DFT (LDA) run on trigonal Pb3C2Ge [P3m1], pressurized to 2 GPa finished: mean atomic volume = 21 Å^3/atom
PET-OMat-S (machine-learned potential) run on rhombohedral Nb2LiKO6 [R3m], (0001)-plane biaxial strain: -1.6% finished: strain energy per atom = 3.320 meV/atom, direction-averaged in-plane stress σip (positive for tension) = -1.979 GPa
DFT-PBEsol run on InMo6Se8 Chevrel phase, (0001)-plane biaxial strain: +2% (remark: doubtful) finished: relative change in the (0001) interplanar spacing = -1.243 %
PBE+D3(BJ) run on monoclinic WNbS3Te [Pm] finished: lattice parameter a = 5.740 Å, length of lattice vector b = 3.305 Å, lattice constant c = 12.31 Å, theoretical density = 7.117 g cm⁻³, ⟨dNN⟩ = 2.472 Å, β (conventional cell) = 90.08 deg
DFT-r2SCAN run on rhombohedral CdBaF4 [R-3m] finished: mean atomic volume = 16 Å^3/atom
optB86b-vdW run on hexagonal PbMn6Ge [P-6m2] finished: magnetization M = 1.2 μB/atom
PET-OMat-S (machine-learned potential) run on Nb5C2N3 [R-3m] (remark: without LO-TO splitting) finished: highest phonon wavenumber at q = 0 (without LO–TO splitting) = 596 1/cm
DFT-PBE run on zinc-blende AlAs, pressurized to 4 GPa finished: average high-frequency dielectric constant = 9.222 [experiment: AlAs (zincblende, F-43m) at ambient pressure: electronic permittivity = 8.16]
DFT-PBE run on trigonal Mn2CaSb2 [P-3m1] finished: lattice parameter a = 4.459 Å, lattice constant c = 7.464 Å, theoretical density = 5.084 g cm⁻³, ⟨dNN⟩ = 2.762 Å, shortest bond length from Mn to its first coordination sphere = 2.650 Å, longest Mn–neighbour distance in the first coordination sphere = 3.074 Å [experiment: a = 4.52, c = 7.456 Å (single crystal, 120 K, single-crystal XRD)]
DFT (LDA) run on hexagonal MnSe [P63/mmc], uniaxially strained by +1% along [0001], zero transverse strain finished: magnetization M = 0.0 μB/atom
HSE06@PBE run on orthorhombic Zn2MgO3 [Imm2], pressurized to 5 GPa finished: calculated minimum vertical band gap = 3.381 eV [experiment: Zn2MgO3 (alloy, P63mc): band gap = 3.99 eV (film, optical transmission)]
DFT-PBE run on cubic Li8S3O [Pm-3m], (001)-plane biaxial strain: +1.5% finished: average electron effective mass = 0.47 m_e
r2SCAN+rVV10 run on monoclinic PtMoSe4 [C2/m] finished: theoretical density = 7.848 g cm⁻³, ⟨dNN⟩ = 2.533 Å, lattice parameter a = 12.82 Å, length of lattice vector b = 3.533 Å, lattice constant c = 6.495 Å, β (conventional cell) = 119.2 deg
DFT (LDA) run on trigonal PtHfS2Se2 [P3m1] finished: mean atomic volume = 20 Å^3/atom
DFT-PBEsol run on orthorhombic CdCoB2 [Amm2], pressurized to 2.5 GPa finished: lattice parameter a = 2.932 Å, length of lattice vector b = 2.716 Å, lattice constant c = 10.56 Å, theoretical density = 7.622 g cm⁻³, ⟨dNN⟩ = 2.008 Å, shortest bond length from Cd to its first coordination sphere = 2.639 Å
DFT-PBE run on wurtzite CdO [P63mc], (11-20)-plane biaxial strain: +1% finished: mean atomic volume = 17 Å^3/atom [experiment: unstrained CdO (Fm-3m): volume = 12.95 Å³/atom (diffraction)]
vdW-DF run on orthorhombic AlB3N4 [Pmm2] finished: calculated minimum vertical band gap = 2.908 eV
DFT-PBE run on L12 Ni3Fe [Pm-3m] finished: formation enthalpy = -0.1 eV per atom
DFT-r2SCAN run on VWN2 [Pmm2], at 10 GPa finished: density of states within about 0.2 eV of the Fermi energy = 0.458 states/eV per atom, mean magnitude of the group velocity on the Fermi surface = 4.141 10⁵ m/s
DFT-PBEsol run on Hf2ZrTiO8 [C222] finished: longest Ti–neighbour distance in the first coordination sphere = 2.032 Å
r2SCAN+D3(BJ) run on trigonal Nb3WSe7Te [P3m1], (0001)-plane biaxial strain: +0.75% finished: lattice parameter a = 3.467 Å, lattice constant c = 26.06 Å, theoretical density = 6.997 g cm⁻³, ⟨dNN⟩ = 2.602 Å, shortest bond length from Nb to its first coordination sphere = 2.570 Å, longest Nb–neighbour distance in the first coordination sphere = 2.787 Å
MEAM (force field) run on CoNi3 [R-3m], -1% uniaxial strain along [0001] finished: mean atomic volume = 11 Å^3/atom
PBE0@PBE run on orthorhombic HfZrSrBaO6 [Pmmm], pressurized to 7.5 GPa finished: calculated bandgap energy = 6.0 eV
DFT-PBE run on rhombohedral CuLaNCl [R3m], pressurized to 6 GPa finished: calculated bandgap energy = 2.0 eV